Simulation summary

| Compound | Symmetry | System | Method | Atomic volume [Å^3/atom] | measured |
|---|---|---|---|---|---|
| AlKSiS4 | I-4, No. 82 | - | HSEsol | 25.6 | - |
| Sr3AsS2 | P-62m | - | HSEsol | 28.0 | - |
| indium(III) fluoride | Fd-3m, No. 227 | - | PBE | 22.3 | InF3 (R-3c): volume 15.19 Å³/atom (diffraction) |
| NiCu2K2O4 | C2/m, No. 12 | - | r2SCAN | 15.5 | - |
| nitrogen dioxide | R3m, No. 160 | - | r2SCAN | 13.2 | NO2 (P21/c): volume 13.54 Å³/atom (228 K, diffraction) |
| Ga2HgHfY | Pmc21, No. 26 | spin polarization neglected | r2SCAN | 20.4 | - |
| RbAg3S2 | C2/m | - | r2SCAN | 23.2 | volume 23.08 Å³/atom (diffraction) |
| TiSbTe2 | P-3m1, No. 164 | - | r2SCAN+D4 | 29.2 | - |